DFT-r2SCAN gives Al7As3Bi2P2 (space group R3m, no. 160) (+1.6% biaxial strain parallel to (0001)) a cell volume per atom of 25.1 Å^3/atom.
DFT-r2SCAN gives K3MoO4 (space group I-43m, no. 217) a total magnetic moment per atom of 0.12 μ_B/atom.
mBEEF predicts that Al2Ga3Zr3 (space group Pmmm, no. 47) has a ΔHf of -0.58 eV/atom.
DFT-r2SCAN gives CdZnSe2 (space group P3m1) (-3.6% biaxial strain in the (0001) plane) a min. optical phonon freq. at Γ (imag. as negative) of 37.85 cm⁻¹.
DFT-HSE06 predicts that Cu2GeMgTe4 (space group Pmm2, no. 25) has a theoretical Eg of 0.00 eV.
DFT-r2SCAN gives Al2Ni3PdTi2 (space group P3m1, no. 156) (under uniaxial strain of +2% in the [1-100] direction) a cell parameter a of 4.094 Å, a unit-cell parameter c of 7.748 Å, a density of 6.468 g/cm3, an average nearest-neighbor distance of 2.439 Å, a min. Pd–1NN distance of 2.496 Å and a distance from Pd to its farthest first-shell neighbor of 2.779 Å.
r2SCAN+rVV10 predicts that F8Ge2Zr (space group C2/m, no. 12) (uniaxial [010] strain of +1%, laterally clamped) (remark: doubtful: differences from other cells or methods may come from unequal k-meshes, smearings or other settings) has an electron effective mass m* of 1.84 mₑ.
HSE06+BSE predicts that Rb2TeCl4Br2 (space group I4/mmm) has an electron–hole binding energy of the lowest direct excitonic state of 0.803 eV and a lowest optically allowed excitonic transition energy of 2.497 eV.
DFT-PBEsol gives Y2Fe2O5 (space group P42/m) (remark: without LO-TO splitting) an ω_max(Γ) of 616 cm⁻¹.
rVV10 predicts that C6F8O4 (space group P-1) (remark: without LO-TO splitting) has an ω_max(Γ) of 1734 cm⁻¹.
DFT-r2SCAN gives Hf3VCo4 (space group P4/mmm) (+1% biaxial strain in the (001) plane) a cell volume per atom of 15.1 Å^3/atom.
DFT-HSE06 gives CuFeBi (space group P4/nmm) (+0.8% uniaxial strain along [001]) a total magnetic moment per atom of 0.92 μ_B/atom.
DFT-r2SCAN gives O6OsPb2Zn (space group I4/m, no. 87) a cell volume per atom of 12.6 Å^3/atom.
DFT-HSE06 gives Sr2P2O2Se3 (space group C2/m) a theoretical Eg of 1.13 eV.
DFT-PBEsol gives Ge4HfRu4Zr2 (space group Immm, no. 71) a Debye temperature from elastic wave velocities of 361.1 K.
DFT-PBEsol gives CdMgRh8Si2Zn4 (space group I4/mmm, no. 139) an electronic DOS in a window of about ±0.4 eV centered on the Fermi energy of 0.344 states/eV per atom.
DFT-r2SCAN predicts that Cr2N5Nb2Ta (space group Imm2, no. 44) (at 15 gigapascals) has a total magnetic moment per atom of 0.49 μ_B/atom.
DFT-PBEsol gives Pb3S4Sn (space group Pmn21, no. 31) a cell volume per atom of 25.4 Å^3/atom.
MACE-MPA-0 (machine-learned potential) gives Ca2MnO2SSeZn (space group P3m1, no. 156) a C44 of 30.92 GPa, an isotropic Poisson ratio (VRH) of 0.300, a longitudinal sound velocity vl (polycrystalline) of 5.236 km/s, a polycrystalline transverse sound velocity of 2.800 km/s and a Debye temperature from elastic wave velocities of 348.7 K.
G0W0+BSE gives Sb7O5F11 (space group C2) (at 7.5 GPa) an electron–hole binding energy of the lowest direct excitonic state of 0.542 eV, a lowest optically allowed excitonic transition energy of 5.292 eV and a RI at 589 nm (incl. excitons) of 2.143.
DFT-r2SCAN predicts that Cd2Mg3S3Se2 (space group Imm2, no. 44) (+1.6% biaxial strain parallel to (010)) has a cell volume per atom of 25.5 Å^3/atom.
EAM (force field) gives Co3PdNi4 (space group C2/m) a min. optical phonon freq. at Γ (imag. as negative) of 110.0 cm⁻¹.
HSE12s predicts that Ga2SeTe (space group P-3m1, no. 164) has a theoretical minimum vertical band gap of 1.385 eV. In experiments on GaTe0.5Se0.5 (alloy, monoclinic, C2/m), the band gap is 1.8 eV (nanostructure, photoluminescence).
PET-OMAD-S (machine-learned potential) predicts that CPb3Si6 (space group Imm2, no. 44) has a bulk modulus K of 67 GPa.